Calculated properties

| Compound | Symmetry | System | Method | Valence band maximum below the vacuum level [eV] | measured |
|---|---|---|---|---|---|
| Ca2Al2SiO7 | P21 | (10-1) surface, ending in O over AlO, from the bulk band edges | HSE06 | 7.73 | - |
| La3Au3Bi4 | I-43d | (100) surface, ending in 2 Bi over La2Au2, from the bulk band edges | r2SCAN+rVV10 | 4.43 | - |
| Zr3SnO8 | P-43m | (100) surface, ending in 2 O over 2 Zr, from the bulk band edges | HSE06 | 8.77 | - |
| Cu$_3$VTe$_3$S(10$\bar{1}$1) slab | #160 | terminated by half a plane of Cu, with 2 Te beneath, from the bulk band edges | r2SCAN | 4.15 | - |
| rutile GeO$_2$(210) slab | - | O-terminated, with Ge beneath, from the bulk band edges | r2SCAN | 8.20 | - |
| magnesium gallium fluoride MgGaF$_5$ | #20 | (010) facet, terminated by 2 F, with Mg beneath, from the bulk band edges | r2SCAN | 8.28 | - |
| gallium tin telluride Ga$_2$SnTe | #122 | (110) facet, Ga$_2$SnTe-terminated, with Ga$_2$SnTe beneath, from the bulk band edges | r2SCAN+rVV10 | 4.60 | - |
| epsilon-VO(PO$_4$) | #9 | (010) facet, terminated by half a plane of O, with V beneath, from the bulk band edges | r2SCAN | 8.78 | - |
| strontium rhodium oxide SrRh$_2$O$_4$ | #59 | (011) facet, terminated by half a plane of O, with Sr, 2 O and 4 Rh beneath, from the bulk band edges | r2SCAN | 4.11 | - |
| Ba$_6$Te$_2$Se$_3$S(100) slab | #12 | Ba$_2$TeSe-terminated, with Ba$_2$SeS beneath, from the bulk band edges | r2SCAN+rVV10 | 4.72 | - |
| beta-Ga$_2$O$_3$(20$\bar{1}$) slab | #12 | Ga-terminated, with O beneath, from the bulk band edges | HSE06 | 9.18 | - |
| Sr2ZnHfS5 | Cmc21 | (100) surface, ending in half a plane of Sr2ZnHfS5 over Sr2ZnHfS5, from the bulk band edges | r2SCAN | 5.17 | - |
| FeSbO$_2$F$_2$(110) slab | #15 | terminated by half a plane of F, with half a plane of Fe, F, half a plane of F and SbO beneath, from the bulk band edges | r2SCAN+U | 7.10 | - |
| zirconium selenide ZrSe$_3$ | #63 | (130) facet, Se-terminated, with Se (out of ZrSe), Zr (out of ZrSe), Se and Se beneath, from the bulk band edges | HSE06 | 5.52 | - |
| Ge2SeS | Pmc21 | (012) surface, ending in Se over S and Ge, from the bulk band edges | HSE06 | 5.37 | Ge2SeS (alloy, Pnma): ionisation energy = 5.6 eV (XPS) |
| Li2CuO2 | C2/m | (001) surface, ending in Li over O, from the bulk band edges | r2SCAN | 3.10 | - |
| CaB$_4$O$_7$(110) slab | #31 | BO-terminated, with 2 O beneath, from the bulk band edges | HSE06 | 8.10 | - |
| copper vanadium oxide CuV$_4$O$_{11}$ | #8 | (010) facet, CuV$_4$O$_{11}$-terminated, with CuV$_4$O$_{11}$ beneath, from the bulk band edges | r2SCAN | 7.75 | - |
| Ba2MgSeO6 | Fm-3m | (210) surface, ending in half a plane of Ba2O2 over O, from the bulk band edges | r2SCAN | 4.82 | - |
| rock salt NaBr(100) slab | #225 | NaBr-terminated, with NaBr beneath, from the bulk band edges | HSE06 | 7.04 | - |
| B-Ta$_2$O$_5$(100) slab | - | O-terminated, with Ta beneath, from the bulk band edges | r2SCAN | 8.11 | - |
| calcium indium tin oxide CaIn$_2$SnO$_6$ | #146 | (11$\bar{2}$0) facet, O-terminated, with O and O beneath, from the bulk band edges | r2SCAN | 7.35 | - |
| strontium nickel vanadium oxide SrNi$_2$V$_2$O$_8$ | #110 | (100) facet, V-terminated, with O beneath, from the bulk band edges | HSE06 | 7.80 | - |
| potassium bismuth copper sulfide KBi$_2$CuS$_4$ | #36 | (110) facet, S-terminated, with Bi beneath, from the bulk band edges | r2SCAN | 4.35 | - |